{"formula": "Ga3NP2", "sg": "Imm2", "case": "(010) slab, 5.5 Å slab", "xc": "r2SCAN+rVV10", "ionization potential [eV]": 5.79}
{"formula": "Y2CuTe", "sg": "P2_1/m", "case": "Li at the Cu position (LiCu), 1 of 8 replaced", "xc": "r2SCAN meta-GGA", "density of states within about 0.4 eV of the Fermi level [states/eV per atom]": 0.641}
{"formula": "TaMoReSe6", "case": "Br at the Se position (BrSe) (next to 1 Mo and 2 Re) in a sheet, 1 of 18 replaced", "xc": "DFT-LDA", "net spin moment of the cell [μB]": 0.977, "largest spin moment on one atom [μB]": 0.321}
{"formula": "CaB2C2", "sg": "I4/mcm", "case": "Y at the Ca position (YCa), 1 of 8 replaced", "xc": "r2SCAN+rVV10", "remark": "doubtful: it includes the strain energy of another functional's geometry", "substitution energy [eV]": -0.73}
{"formula": "NiPtSi4", "sg": "P4/mmm", "xc": "HSE06 hybrid DFT", "calculated band gap [eV]": 0.00}
{"formula": "Zn4S3Te", "sg": "P-4m2", "xc": "r2SCAN meta-GGA", "calculated widest gap near the Fermi level [eV]": 1.592, "calculated gap between filled and empty levels [eV]": 1.592}
{"formula": "Sc4O", "sg": "Cmce", "xc": "EV93", "density of states within about 0.2 eV of the Fermi level [states/eV per atom]": 1.592}
{"formula": "Ta2ZnBr5Cl", "sg": "Cm", "xc": "r2SCAN+D3(BJ)", "remark": "doubtful: the average over energy may be far from the value at the Fermi level itself, and can even change the other way", "density of states within about 0.4 eV of the Fermi level [states/eV per atom]": 0.428}
{"formula": "Hf2S3Se", "sg": "P2_1/m", "xc": "HISS", "calculated band gap [eV]": 1.94}
{"formula": "Pt7Cu", "sg": "Fm-3m", "case": "Co at the Cu position (CoCu), 1 of 4 replaced", "xc": "DFT (PBEsol)", "lattice constant a [Å]": 7.762, "mean distance from the doped site to its 12 nearest neighbours [Å]": 2.736, "change in volume per atom [%]": -0.002}
{"formula": "Zr2Ru3NiSi2Ge", "sg": "Amm2", "xc": "HSE06 hybrid DFT", "remark": "doubtful: the cell and its end members may not have kept one structure", "energy of mixing from Zr2Ru3NiSi3 and Zr2Ru3NiGe3 in the Amm2 structure [meV/atom]": 24.98}
{"formula": "Pt5Se9Te", "sg": "P1", "case": "neutral missing Pt atom (VPt) (site 2 of 5), 30-site supercell, all Δμ = 0 relative to the elemental phases", "xc": "rVV10", "defect formation energy [eV]": 2.37}
{"formula": "rubidium hexafluorobismuthate", "sg": "R-3", "case": "(11-20) slab, 7.8 Å slab", "xc": "TM", "electron affinity [eV]": 6.14}
{"formula": "FeIr3", "sg": "Pm-3m", "case": "In substituting for Ir, 1 in 24", "xc": "r2SCAN meta-GGA", "remark": "doubtful", "net spin moment of the cell [μB]": 30.02}
{"formula": "Pd4Te", "sg": "P-42_1c", "case": "(110) slab, 11.4 Å slab", "xc": "HSE06 hybrid DFT", "work function [eV]": 4.75}
{"formula": "Y4SbBi3", "sg": "P2/c", "case": "neutral missing Y atom (VY) (next to 4 Bi and 2 Sb), calculated in a cell of 32 atoms", "xc": "r2SCAN meta-GGA", "density of states within about 0.4 eV of the Fermi level [states/eV per atom]": 0.298}
{"formula": "Sc2ZrIn", "sg": "I4/mmm", "case": "(100) slab, 6.6 Å slab", "xc": "HSE06 hybrid DFT", "work function [eV]": 3.33}
{"formula": "Cu2InAlTe4", "sg": "I-4", "case": "(100) slab, 6.1 Å slab", "xc": "PBEsol+D3(BJ)", "electron affinity [eV]": 3.88}
{"formula": "PdAu2Sn3", "sg": "R-3c", "case": "Ni substituting for Pd, 1 in 4", "xc": "DFT (PBEsol)", "substitution energy [eV]": 0.71}
{"formula": "In4GaAs4Sb", "sg": "Imm2", "xc": "AM05", "remark": "doubtful: it includes the strain energy of another functional's geometry", "energy of formation [eV per atom]": -0.20}
{"formula": "ZrIr", "sg": "Cmcm", "case": "(001) slab, 4.3 Å slab", "xc": "HSE06 hybrid DFT", "density of states within about 0.2 eV of the Fermi level [states/eV per atom]": 0.431}
{"formula": "Ba5Ag2Sn", "sg": "Fmmm", "case": "neutral Sn vacancy, 32-atom cell, from the pure elements", "xc": "HSE06 hybrid DFT", "remark": "doubtful: it includes the strain energy of another functional's geometry", "defect formation energy [eV]": 2.24}
{"formula": "Ta2Pt9Al", "sg": "P4/mmm", "case": "neutral missing Ta atom (VTa), calculated in a cell of 24 atoms", "xc": "WC", "density of states within about 0.4 eV of the Fermi level [states/eV per atom]": 0.465}
{"formula": "MgZn3O4", "sg": "Cmcm", "xc": "HSE12s", "calculated band gap [eV]": 3.62, "experimental value": "Mg0.25Zn0.75O (alloy, wurtzite, P63mc): band gap = 3.8 eV (film, 300 K, optical absorption)"}